First-principles data

compound; symmetry; case; theory; result; experiment
KRbAuBr3I; Pm; -; DFT-PBEsol; volume 36.5 Å³ per atom; -
trigonal LiSnP; P3m1, trigonal; -; rev-vdW-DF2; volume 22.5 Å³ per atom; -
tetragonal TiGaAl; P4/nmm, tetragonal; -; PBEsol+DMFT; "largest lasting moment of a d shell in the paramagnet 0.161 μB; largest instantaneous moment of a d shell 1.661 μB; mass enhancement of the quasiparticles 1.173"; -
zinc blende MgSe; -; -; PBE0; computed smallest direct gap 4.294 eV; band gap = 4.05 eV (zinc blende, 300 K)
orthorhombic Sr2CuO3; Immm, orthorhombic; -1.2% isotropic strain within the (001) plane; DFT-PBEsol; volume 13.9 Å³ per atom; unstrained Sr2CuO3 (Immm): volume = 14.54 Å³/atom (diffraction)
hexagonal diamond Sn; -; -; GFN1-xTB (tight binding); lowest optical phonon at the zone centre (negative if imaginary) 22.23 cm⁻¹; -
rhombohedral GeSiC2; R3m, rhombohedral; -; DFT-PBEsol; volume 11.6 Å³ per atom; -
rhombohedral ZnCN2; R-3m, rhombohedral; -1.6% isotropic strain within the (11-20) plane; B3LYP; computed band gap 3.60 eV; unstrained ZnCN2 (I-42d): band gap = 4.32 eV (indirect gap)